Calculated properties

LuScAs2O8 (space group I-4m2), +1.5% shear strain between [001] and [100] / GGA-PBEsol (remark: without LO-TO splitting) / highest Γ-point phonon frequency: 884 cm-1
CaBiTe3 (space group C2/m) / HSE (remark: doubtful: it relaxed to a cell whose proportions differ from the given one's by over 8%; without LO-TO splitting) / highest Γ-point phonon frequency: 156 cm-1
TiRu5 (space group Cmmm) / GGA-PBEsol (remark: without LO-TO splitting) / highest Γ-point phonon frequency: 254 cm-1
ScAl2 (space group P6/mmm) / r²SCAN (remark: without LO-TO splitting) / highest Γ-point phonon frequency: 391 cm-1
V7Ir (space group I4/mmm) / r²SCAN (remark: without LO-TO splitting) / highest Γ-point phonon frequency: 317 cm-1
Ti4MoCo3 (space group P4/mmm) / HSE (remark: without LO-TO splitting) / highest Γ-point phonon frequency: 334 cm-1
tetrafluorosilane (SiF4) (space group I-43m), at 2 GPa / rVV10 (remark: without LO-TO splitting) / highest Γ-point phonon frequency: 925 cm-1
CdHg2Zn2Se5 (space group R3m), +3.6% biaxial strain in the (0001) plane / Stillinger-Weber (force field) (remark: without LO-TO splitting) / highest Γ-point phonon frequency: 302 cm-1
Pt2IBr3 (space group P1), -1% biaxial strain in the (001) plane / GGA-PBEsol (remark: without LO-TO splitting) / highest Γ-point phonon frequency: 243 cm-1
Ruddlesden-Popper strontium orthotitanate, +1.2% shear strain between [110] and [001] / r2SCAN+D3(BJ)-ATM (remark: without LO-TO splitting) / highest Γ-point phonon frequency: 569 cm-1; vs measured: unstrained Sr2TiO4 (I4/mmm): highest zone-centre phonon 578 cm⁻¹ (powder, Raman)
bromellite (beryllia), -2.25% uniaxial strain along [0001] / r²SCAN (remark: without LO-TO splitting) / highest Γ-point phonon frequency: 898 cm-1; vs measured: unstrained BeO (bromellite, P63mc): highest zone-centre phonon 1097 cm⁻¹ (Raman)
KScTe2 (space group P6_3/mmc) / HSE (remark: without LO-TO splitting) / highest Γ-point phonon frequency: 255 cm-1
Sc3N2S (space group Immm) / HSE (remark: without LO-TO splitting) / highest Γ-point phonon frequency: 511 cm-1
ordered Ba0.75Ca0.25Te (space group Cmmm) / PET-OMAD-S (machine-learned potential) (remark: without LO-TO splitting) / highest Γ-point phonon frequency: 151 cm-1
EuMg2Au (space group Cmcm) / r²SCAN (remark: without LO-TO splitting) / highest Γ-point phonon frequency: 240 cm-1
Y2SbTe (space group R-3m) / PET-MAD-S 1.6 (machine-learned potential) (remark: without LO-TO splitting) / highest Γ-point phonon frequency: 170 cm-1